## epsilon-tantalum(III) nitride in P-62m, (10-10) surface, 7.5 Å film
PBEsol results
work function: 4.38 eV
experiment: TaN (phase not stated): work function = 4.3 eV (film, approximate, gate metal)

## trigonal GaInAl2O6 in P-3m1, V_O[0] (next to 3 Al), 30-atom cell, from the pure elements
LDA results
remark: doubtful: it includes the strain energy of another functional's geometry
formation energy: 6.97 eV

## o-hafnium(IV) oxide in Pca21
r2SCAN+D3(BJ)-ATM results
volume: 11.1 Å³ per atom
experiment: HfO2 (P21/c): volume = 11.53 Å³/atom (diffraction)

## LiGe2N3 in Cmc21, C substituting for N (4-fold site), 1 in 18
r2SCAN results
lattice constant a: 9.610 Å
lattice constant b: 5.529 Å
lattice constant c: 5.045 Å
mean distance from the doped site to its 2 nearest neighbours: 1.873 Å
change in volume per atom: 0.969 %

## orthorhombic PtRu in Pmn21, (100) surface, 4.1 Å film
r2SCAN results
mean distance to the nearest neighbour: 2.470 Å
distance between the film's outermost nuclei: 2.864 Å
shortest distance between two atoms: 2.364 Å

## GaAlO3 in R32, neutral Ga vacancy, 40-atom cell, from the pure elements
LDA results
remark: doubtful: it includes the strain energy of another functional's geometry
formation energy: 9.60 eV

## Nb3S4 in P63/m, (0001) surface, 5.0 Å film
r2SCAN+SOC results
remark: doubtful: it includes the strain energy of another functional's geometry
surface energy: 1.10 J/m²

## ZrSe2 in Pca21, (100) surface, 13.3 Å film
rSCAN results
electron affinity: 3.24 eV
experiment: ZrSe2 (P-3m1): electron affinity = 5.02 eV ((001) face, photoemission threshold minus known band gap)